{"compound": "ordered In0.5Ga0.5Sb (010)", "space_group": "Cm, #8", "system": "8.6 Å film", "method": "PBEsol", "E_surf [J/m^2]": 0.46}
{"compound": "chalcopyrite ZnGeAs2", "space_group": "I-42d", "system": "(110) surface, 6.1 Å film", "observed": "ZnGeAs2 (chalcopyrite, I-42d): electron affinity = 4.2 eV", "method": "PBEsol", "CBM depth below vacuum [eV]": 4.93}
{"compound": "CaF2-type platinum dialuminide", "system": "neutral aluminum-on-platinum antisite defect, 48-atom cell, Al-rich", "method": "r2SCAN", "ΔE_f [eV]": -0.01}
{"compound": "CdSiCTe", "space_group": "R3m", "method": "PET-OMat-S (machine-learned potential)", "bulk modulus [GPa]": 44}
{"compound": "ordered In0.5GaAl0.5O3", "space_group": "R3, #146", "system": "neutral gallium-on-aluminum antisite defect, 40-atom cell", "method": "PBE", "average outward relaxation of the first-neighbor shell around the defect [Å]": 0.059, "displacement d_max of the most displaced host atom [Å]": 0.073}
{"compound": "ordered CdS0.75Se0.25", "space_group": "P3m1, #156", "system": "neutral selenium-on-sulfur antisite defect (site 2 of 3), 32-atom cell, from the pure elements", "method": "LDA", "ΔE_f [eV]": 0.30}
{"compound": "B1 zinc oxide (001)", "system": "19.2 Å film", "method": "PBEsol", "average distance from each atom to its closest neighbor [Å]": 2.127, "height difference between the highest and lowest nuclei in the film [Å]": 17.13, "shortest interatomic distance d_min [Å]": 2.105}
{"compound": "WTiO4", "space_group": "I-4m2", "system": "(100) surface, 7.8 Å film", "method": "r2SCAN", "remark": "doubtful", "electronic DOS in a window of about ±0.2 eV centered on the Fermi energy [states/eV per atom]": 0.118}
{"compound": "quartz-type germanium dioxide (0001)", "system": "9.4 Å film", "method": "PBE", "ionization energy [eV]": 8.05}
{"compound": "Ga2S3 (gallium(III) sulfide)", "space_group": "R-3c, #167", "system": "(11-20) face, 9.3 Å film", "observed": "bulk Ga2S3 (Cc): band gap = 3.2 eV", "method": "HSE06@PBE", "calculated E_gap [eV]": 1.48}
{"compound": "ordered In0.5Al0.5N (100)", "space_group": "Pna2_1, #33", "system": "8.6 Å film", "method": "PBE", "ionization energy [eV]": 5.26}
{"compound": "InGa2P3", "space_group": "Imm2", "system": "(010) surface, 5.9 Å film", "method": "revPBE", "ionization energy [eV]": 5.29}
{"compound": "alpha-gallium oxide", "space_group": "R-3c, #167", "observed": "Ga2O3 (C2/m): volume = 10.44 Å³/atom (273 K, diffraction)", "method": "PBEsol", "cell volume per atom [Å³ per atom]": 9.7}
{"compound": "Mg2Cu3Ag", "space_group": "R-3m, #166", "system": "neutral missing magnesium atom, 24-atom cell, from the pure elements", "method": "LDA", "ΔE_f [eV]": 1.71}
{"compound": "rock-salt magnesium sulfide (110)", "system": "11.0 Å film", "method": "PBEsol", "E_surf [J/m^2]": 1.01}
{"compound": "HfSn3O8", "space_group": "Cmmm", "system": "(010) surface, 6.9 Å film", "method": "r2SCAN", "CBM depth below vacuum [eV]": 5.85}
{"compound": "Ba3Sr2Ta2Nb2O15", "space_group": "P3m1, #156", "system": "neutral native niobium interstitial, 24-atom cell, from the pure elements", "method": "SevenNet-l3i5+D3(BJ) (machine-learned potential)", "ΔE_f [eV]": 2.29}
{"compound": "Ni3Zn2Sn2 (001)", "space_group": "C2/m, #12", "system": "9.4 Å film", "method": "PBEsol", "electronic DOS in a window of about ±0.2 eV centered on the Fermi energy [states/eV per atom]": 0.548}
{"compound": "InScGa2O6", "space_group": "R3, #146", "system": "aluminum at the scandium position, 1 in 4", "method": "AM05", "remark": "doubtful: it includes the strain energy of another functional's geometry", "substitution energy E_sub [eV]": 1.55}
{"compound": "cubic niobium carbide (001)", "system": "8.9 Å film", "observed": "NbC (Fm-3m): mean surface energy = 2.35 J/m²", "method": "r2SCAN", "E_surf [J/m^2]": 1.52}
{"compound": "MnP-type PtGe", "space_group": "Pnma", "system": "(100) surface, 8.7 Å film", "method": "rSCAN", "vacuum work function [eV]": 4.96}
{"compound": "ordered BiSbSe0.5Te2.5", "space_group": "Pm, #6", "system": "ultrathin sheet, 1 layer", "method": "LDA", "remark": "doubtful", "hole conductivity effective mass (directional harmonic mean) [m_e]": 0.572}
{"compound": "ThCu2Si2", "space_group": "I4/mmm, #139", "system": "neutral copper-on-silicon antisite defect, 25-atom cell", "method": "r²SCAN+D3(BJ)", "electronic DOS in a window of about ±0.4 eV centered on the Fermi energy [states/eV per atom]": 0.267}
{"compound": "LiI (lithium iodide)", "space_group": "Fm-3m, #225", "system": "bromine at the iodine position, 1 in 16", "method": "r2SCAN", "remark": "doubtful", "change in average atomic volume [%]": -1.745}